Computed values

formula	symmetry	case	expt.	theory	mean atomic volume [Å³/atom]
cadmium zinc sulfide (CdZnS$_2$)	P-4m2, No. 115	-	-	SevenNet-0 (machine-learned potential)	23.1
Pd-Ni compound PdNi$_2$	C2/c, No. 15	-	-	DFT-PBEsol	11.9
rubidium lithium rhodium bromide (Rb$_2$LiRhBr$_6$)	P-3m1, No. 164	-	-	DFT-PBEsol	29.4
Rh-Ni-Al compound RhNiAl$_2$	P4/mmm, No. 123	at 6 GPa	-	DFT-PBE	12.5
aluminum vanadium oxide (AlV$_3$O$_6$)	R3, No. 146	+1.2% uniaxial strain along [0001]	-	DFT-PBE	9.9
Y$_3$GeN$_3$O$_2$	Fmm2, No. 42	+0.75% biaxial strain in the (001) plane	-	DFT-PBEsol	12.5
zinc-blende aluminium antimonide	-	-0.8% biaxial strain in the (001) plane	unstrained AlSb (F-43m): volume = 28.86 Å³/atom (diffraction)	TPSS	29.7
SnMgC$_2$N$_4$	C2/m, No. 12	-	-	DFT-PBE	13.7
Ti4TaC5	I4/mmm	-	-	DFT (LDA)	10.0
Eu-Ga-Sn compound Eu$_3$Ga$_3$Sn$_4$	I-43d, No. 220	-	-	PBE+U	27.3
HfZrO$_4$ (hafnium zirconate)	Pc, No. 7	-0.8% biaxial strain in the (001) plane	-	DFT-r2SCAN	11.1
Hf2ZrTiN4	P2/m	-	-	PET-OMat-S (machine-learned potential)	11.4
Sr2BiNbO6	Pmm2	-	-	DFT-PBEsol	16.6
β-stannous selenide	-	-1.5% biaxial strain in the (010) plane	unstrained SnSe (Fm-3m): volume = 27.27 Å³/atom (diffraction)	rev-vdW-DF2	26.2
InAgO	F-43m	-	-	RPBE	18.0
indium gallium aluminum oxide (InGa$_2$AlO$_6$)	R3, No. 146	-0.5% biaxial strain in the (0001) plane	-	WC	10.1
AgNaClBr	R3m, No. 160	-	-	DFT-PBE	24.4
CuPt-type GaInAs$_2$	-	+1.2% biaxial strain in the (0001) plane	-	DFT-PBEsol	25.9
CdSe (cadmium(II) selenide)	Fm-3m, No. 225	-	CdSe (P63mc): volume = 28.05 Å³/atom (diffraction)	DFT (LDA)	21.5
YHF	F-43m, No. 216	at 12 GPa	-	MACE-MPA-0 (machine-learned potential)	11.9
GeSi4	Cm	-0.5% biaxial strain in the (100) plane	-	DFT-PBE	21.0
lithium copper oxide (LiCu$_3$O$_2$)	R-3m, No. 166	-	-	DFT (LDA)	11.8
Cu$_4$BN$_2$Cl	P4/mmm, No. 123	-	-	DFT-PBEsol	11.8
cesium potassium hafnium fluoride (CsKHfF$_6$)	P3m1, No. 156	+2.4% biaxial strain in the (0001) plane	-	PET-OMat-S (machine-learned potential)	19.8